- Ni6GaBi (Pmm2), (010) in-plane biaxial strain of +4.5%, no out-of-plane cell relaxation: LDA computed bandgap 0.00 eV
- SnGeSeTe (Pm), under +1.8% shear between [100] and [010]: HSE06@PBE computed bandgap 0.85 eV
- manganese phosphide (MnP) (P6_3/mmc): AM05 (remark: doubtful: it relaxed to a cell whose proportions differ from the given one's by over 8%) density of states within about 0.2 eV of the Fermi energy 0.809 states/eV per atom, mean Fermi speed 2.931 10⁵ m/s, spin polarization near EF 16.61 %, maximum spin magnetic moment on a single atom 1.079 μB; vs measured: MnP (Pnma): ordered moment = 1.29 μB (for Mn, roughly, in the ferromagnetic phase)
- CuAu-ordered Ga2PAs: RPBE volume per atom 23.2 Å^3/atom
- rutile NiF2 (P42/mnm): PBE+U computed bandgap 5.44 eV; vs measured: band gap = 9.0 eV
- Nb2CN (P4/nmm), +3% uniaxial strain parallel to [001]: AM05 density of states within about 0.2 eV of the Fermi energy 0.454 states/eV per atom
- NaZn3B (P6/mmm), under 6 GPa: BLYP computed bandgap 0.00 eV
- NaCu2 (P6/mmm): PBE (remark: doubtful) mean Fermi speed 9.671 10⁵ m/s
- zinc silicon nitride (ZnSiN2) (R3m): r2SCAN reciprocal of the direction-averaged inverse hole effective mass 0.665 m₀
- YScGaN3 (P3m1): PET-OMAD-S (machine-learned potential) lowest optical phonon frequency at Γ (imaginary shown as negative) 94.09 cm-1
- TiMoCo4 (F-43m), +1% uniaxial strain parallel to [111]: PBEsol volume per atom 11.8 Å^3/atom
- La2TlAlO6 (P4/mmm): PBEsol+D3 (remark: doubtful: it includes the strain energy of another functional's geometry) formation energy per atom -2.53 eV/atom